First-principles data

Calculations on Ni₃Cu₅ in P2/m (under biaxial strain of +0.75% in the (010) plane) with EAM (force field) yield a mean atomic volume of 11.7 Å^3/atom. Calculations on WMoO₆ in P4cc (under biaxial strain of +1% in the (001) plane) with DFT (PBEsol) (remark: doubtful: the result may have an error that comes from the set-up or the analysis) yield a CBM effective mass of 0.24 m0. With r2SCAN+rVV10, we obtain for TaMnSi in P6̄2m a net magnetization of 0.70 μB/atom. Calculations on a sheet of MoW3Se8 (+2% biaxial strain in its plane) with LAK yield a conduction band minimum below the vacuum level of 3.99 eV. With DFT (PBE), we obtain for W₄BS in I4̄m2 an average DOS within approximately ±0.2 eV of the Fermi level of 0.629 states/eV per atom. With PBE+D3(BJ), we obtain for TaNb₃S₈ in P2/m (under biaxial strain of -1% in the (001) plane) a mean atomic volume of 18.6 Å^3/atom. Calculations on R8 silicon in R3̄ ((0001) plane strained biaxially by +2%, remaining dimensions unchanged) with DFT (PBE) yield a mean nearest-neighbour (NN) spacing of 2.385 Å, a minimum first-shell distance around Si of 2.372 Å and a longest center-to-vertex distance in the Si coordination polyhedron of 2.431 Å. With DFT (PBE), we obtain for scandium oxide in R3̄ (P = 4 GPa) (remark: doubtful: it includes the strain energy of another functional's geometry) a H − H(R3̄c) of 61.79 meV per atom. With DFT (PBEsol), we obtain for ZrSiO4 in P63mc a computed band-gap energy of 5.05 eV. Experimentally, ZrSiO4 (body-centred tetragonal, I41/amd) has a band gap of 6.5 eV (approximate). Calculations on Eu12Co6Pb in Im-3 with PBE+U yield a largest local spin magnetic moment μ_spin of 6.840 μ_B. Calculations on CsNaNiF₆ in F4̄3m with DFT (PBEsol) yield a CBM effective mass of 3.35 m0. Calculations on VPtS₂Se₂ in Pm with DFT (PBE) yield a largest local spin magnetic moment μ_spin of 1.327 μ_B. Calculations on Ag₂In₂SeTe₃ in Pm (Pm chemical order, 58% hetero-pairs) with PET-MAD-S 1.6 (machine-learned potential) yield a bulk modulus K of 41 GPa. With DFT (PBE), we obtain for Y₄FeGa₁₂ in Im3̄m a cell length a of 8.608 Å. As measured, Y4FeGa12 (Im-3m) has a = 8.565 Å. Calculations on NbRu₂Al in Fm3̄m (P = 3 GPa) with r2SCAN meta-GGA yield an average DOS within approximately ±0.2 eV of the Fermi level of 0.043 states/eV per atom. With DFT (PBEsol), we obtain for CaZnO₂ in R3m (remark: without LO-TO splitting) an ω_max(Γ) of 535 1/cm.